First-principles data

BiRhSe [P213], +1% (111) biaxial strain / HSE06 / computed minimum direct band gap 1.046 eV / strain energy E_s 2.477 meV atom⁻¹ / direction-averaged in-plane stress σ_ip (positive for tension) 2.020 GPa
cubic spinel cadmium indate, under an applied pressure of 4 GPa / PBEsol / computed minimum direct band gap 1.104 eV
Ga5P2As3 [I-4m2], in the unit cell of In5P2As3 / B3PW91 (remark: doubtful: the run may have ended in a false, metastable or unconverged electronic or spin state) / computed minimum direct band gap 0.420 eV [experimental value: unstrained GaAs0.6P0.4 (alloy, F-43m): band gap = 1.91 eV (300 K)]
CaSrTi2O6 [I-42m], at 4 GPa / evGW0@r2SCAN / computed minimum direct band gap 4.298 eV